Computed values

Q: What does PET-OMAD-S (machine-learned potential) give for Mo2N (R-3m)?
A: The E_form is -0.5 eV per atom.
As measured, Mo2N (phase not stated) has a formation enthalpy of -19.5 kcal/mol (298 K).

Task: estimate the HSE03 result for a (001) film of scandium(III) nitride (≈14-Å-thick layer).
Answer: calculated min. direct gap 0.771 eV

Q: What does DFT (LDA) give for In2Cd3GeO8 (Cm, #8)?
A: The length of lattice vector a is 17.99 Å, the cell length b is 3.356 Å, the length of lattice vector c is 6.141 Å, the density is 6.923 g/cm3, the ⟨dNN⟩ is 2.021 Å and the β angle of the conventional unit cell is 96.83 °.

Task: estimate the DFT (LDA) result for a (110) film of cobalt metal (≈9 Å thick, Co → Fe substitution at the outermost Co sites).
Answer: net spin moment 1.9 μB/atom

Task: estimate the hybrid DFT (HSE06) result for a sheet of Ga6Te2Se3S (remark: doubtful: the run may have ended in a false, metastable or unconverged electronic or spin state).
Answer: ionisation energy 6.1 eV

Task: estimate the SevenNet-0 (machine-learned potential) result for the (100) ordered NaCl0.2Br0.8 surface (I4/mmm, #139) (slab thickness = 4.2 Å).
Answer: surface energy γ 0.2 J m-2

Task: estimate the DFT-PBE result for C54-titanium disilicide.
Answer: length of lattice vector a 4.812 Å, cell length b 8.277 Å, length of lattice vector c 8.568 Å, density 4.050 g/cm3, ⟨dNN⟩ 2.544 Å and minimum distance between any two atoms 2.536 Å
When it is measured, a = 4.8, b = 8.268, c = 8.552 Å (diffraction, on the paper's own axes) and the density is 4.043 g/cm³.

Task: estimate the PBE+D3(BJ) result for HfZrS4 (P-1).
Answer: G_Hill 28.03 GPa, Hill-averaged Young's modulus 67.93 GPa and ν_VRH 0.212

Q: What does DFT-PBEsol give for the Hf_{Y} defect in LuYF6 (P2/m, #10) (1 of 4 replaced)?
A: The length of lattice vector c is 6.645 Å and the volume change per atom is -1.626 %.

Task: estimate the DFT-PBEsol result for CaMgSi (Pnma).
Answer: volume per atom 22 Å3/atom
Experimentally, CaMgSi (Pnma) has a volume of 22.93 Å³/atom (296 K, diffraction).

Task: estimate the PET-OMat-S (machine-learned potential) result for the V_{Hg}^{0} defect in HgCd2S3 (I-4m2, #119) (30-atom supercell at +1% equibiaxial strain parallel to (001), pure elements as reservoirs).
Answer: formation energy E_f 2.7 eV

Task: estimate the DFT-PBE result for the Sb_{Se} defect in Au3RbSe2 (P-3m1, #164) (1 of 12 replaced) (remark: doubtful).
Answer: substitution energy 1.5 eV